Computed values

## CrMnPt$_6$ [P4/mmm], (110) in-plane biaxial strain of -2%
DFT-r2SCAN results
unit cell dimension a: 3.915 Å
lattice parameter c: 7.644 Å
D$_{calc}$: 18.12 g/cm^3
mean nearest-neighbor separation: 2.709 Å
distance from platinum to the closest atom in its first coordination shell: 2.709 Å
longest Pt–neighbour distance in the first coordination sphere: 2.826 Å

## Ti$_3$C$_2$O [C2/m]
DFT-r2SCAN results
unit cell dimension a: 5.275 Å
unit-cell edge length b: 9.125 Å
lattice parameter c: 5.298 Å
D$_{calc}$: 5.073 g/cm^3
mean nearest-neighbor separation: 2.116 Å
lattice parameter β (conventional cell): 109.5 degrees

## CuWO$_3$F$_2$ [P2$_1$/m], under 16 GPa
DFT-r2SCAN results
unit cell dimension a: 3.617 Å
unit-cell edge length b: 9.059 Å
lattice parameter c: 5.021 Å
D$_{calc}$: 7.139 g/cm^3
mean nearest-neighbor separation: 1.836 Å
distance from oxygen to the closest atom in its first coordination shell: 1.751 Å
measured: CuWO3F2 (P21/m): a = 5.223, b = 9.599, c = 3.67 Å (cell quoted from ICSD 60759, on the paper's own axes)

## GdAu2Li [Fm-3m]
DFT-PBEsol results
unit cell dimension a: 6.818 Å
D$_{calc}$: 11.70 g/cm^3
mean nearest-neighbor separation: 2.952 Å